Within r2SCAN+rVV10, BaPdNpTe₃ in P2₁/m, #11 is found to have a product of resistivity and electron mean free path along the least favourable axis of 718 ×10⁻¹⁶ Ω m² and a degree of spin polarization of the current of -2 %.

Bi₂ZnO₅ in Pbca, #61 was studied in DFT (r2SCAN), where its conduction-band effective mass equals 0.43 m_0.

Mg₄Rh₃Au in R-3m, #166 was studied in DFT (r2SCAN), where its absorption cross section per particle volume (C_abs/V) for a small sphere immersed in water, 400 to 700 nm equals 23 μm²/μm³ and its absorption cross section per particle volume (C_abs/V) for a small sphere immersed in water, 700 to 1350 nm equals 5.1 μm²/μm³.

MgPt2Al in P4/mmm was studied in DFT (r2SCAN), where its density of states at the Fermi energy including spin-orbit interaction equals 0.25 per eV per atom and its atomization energy per atom with SOC equals 4.89 eV/atom.

Within DFT (r2SCAN), PuCm₆O₁₂ in R-3, #148 is found to have a d_NN(Pu–O) of 2.15 angstrom and a Cm–O nearest-neighbor distance of 2.28 angstrom.

NbNi₁₅Sn₄ in P4/mmm, #123 was studied in DFT (r2SCAN), where its electric field gradient V_zz at Nb equals 2.81 ×10²¹ V/m², its EFG asymmetry parameter η at the Nb site equals 0.00, its Nb quadrupolar coupling magnitude equals 21.8 MHz and its highest Nb NQR frequency equals 3.63 MHz.

CrMn₆SnN₂ in P4/mmm, #123 was studied in DFT (r2SCAN), where its imaginary part of the interband dielectric function at 0.5 eV equals 46, its imaginary part of the interband dielectric function at 0.75 eV equals 37, its imaginary part of the interband dielectric function at 1 eV equals 30, its imaginary part of the interband dielectric function at 1.25 eV equals 24, its imaginary part of the interband dielectric function at 1.5 eV equals 20 and its imaginary part of the interband dielectric function at 2 eV equals 19.

Gd(SH)S in P2₁/m, #11 was studied in r2SCAN shifted to the HSE06 gap, where its refractive index approximately perpendicular to (001) at a wavelength of 589 nm equals 2.38, its refractive index n_b at 589 nm equals 2.42 and its index of refraction at 589 nm along a principal axis tilted 3° from a equals 2.49.

Within r2SCAN+U, Rb₂CuCdF₆ in Cmmm, #65 is found to have a n(Rb 4p) per atom summed over filled states of 6.0, a DOS-weighted average of E − E_VBM over occupied Rb 4p states of -8.65 eV, a n(Cu 3d) per atom summed over filled states of 9.1, a DOS-weighted average of E − E_VBM over occupied Cu 3d states of -3.32 eV, a n(Cd 4d) per atom summed over filled states of 9.9 and a DOS-weighted average of E − E_VBM over occupied Cd 4d states of -6.40 eV.

SrAg₂SnF₈ in P2/m, #10 was studied in DFT (r2SCAN), where its electric field gradient V_zz at Sn equals 11.9 ×10²¹ V/m² and its EFG asymmetry parameter η at the Sn site equals 0.17.

Rb₂Pd₃ZrS₆ in Fmmm, #69 was studied in DFT (r2SCAN), where its d_NN(Pd–S) equals 2.34 angstrom, its d_NN(Zr–S) equals 2.58 angstrom and its d_NN(Rb–S) equals 3.28 angstrom.

RbMgScSe₃ in P2₁/m, #11 was studied in hybrid DFT (HSE06), where its calculated VBM–CBM gap equals 2.76 eV.

Within hybrid DFT (HSE06), La₃Fe₄CmO₁₂ in Pm, #6 is found to have a calculated VBM–CBM gap of 3.63 eV.

CaCoGe₂O₆ in C2/c, #15 was studied in r2SCAN+U, where its elastic tensor component C11 equals 206 GPa, its elastic tensor component C12 equals 77.6 GPa, its elastic tensor component C13 equals 74.7 GPa, its elastic tensor component C22 equals 145 GPa, its elastic tensor component C23 equals 69.2 GPa and its elastic tensor component C33 equals 219 GPa.

In experiments on AgZn (Pm-3m), the volume is 15.72 Å³/atom (diffraction). Within DFT (r2SCAN), AgZn in Cm is found to have a volume of 15.6 Å3/atom.

Within r2SCAN+rVV10, Ba₂Sr₃CaS₆ in C2/m, #12 is found to have a mean Ba Bader volume of 26.3 Å^3, a mean Sr Bader volume of 19.2 Å^3, a mean Ca Bader volume of 14.6 Å^3 and a mean S Bader volume of 35.9 Å^3.